Ge$_{3}$Si$_{2}$C (#156), +0.8% (11-20) biaxial strain
functional: HSE06
calculated band gap: 0.00 eV

Ge3N4 (P31c), +1.2% biaxial strain in the (11-20) plane
functional: HSE06
calculated band gap: 3.68 eV

ZrGe$_{2}$O$_{6}$ (#162)
functional: LDA
calculated band gap: 3.45 eV

PbSnSTe (#12)
functional: HSE06
calculated band gap: 0.39 eV

cadmium sulphate (Cmcm)
functional: LDA
calculated band gap: 3.12 eV

Ba$_{2}$Ga$_{2}$Al$_{2}$Se$_{7}$S (#8)
functional: rev-vdW-DF2
calculated band gap: 1.78 eV

BaBi$_{2}$S$_{4}$ (#166)
functional: M05
calculated band gap: 2.77 eV

CuBC4N4 (P-43m)
functional: DD-r²SCANH
calculated band gap: 6.34 eV

Al$_{3}$NPAs (#44), -1% (001) biaxial strain
functional: PBEsol0
calculated band gap: 1.66 eV

SrRu$_{2}$As$_{2}$ (#139)
functional: WC
calculated band gap: 0.00 eV
experimental value: band gap = 0 eV (a metal, no gap)

Na$_{2}$ClI (#122)
functional: PBEsol
calculated band gap: 3.64 eV

HfRh$_{6}$Ga (#123)
functional: HSE06
calculated band gap: 0.00 eV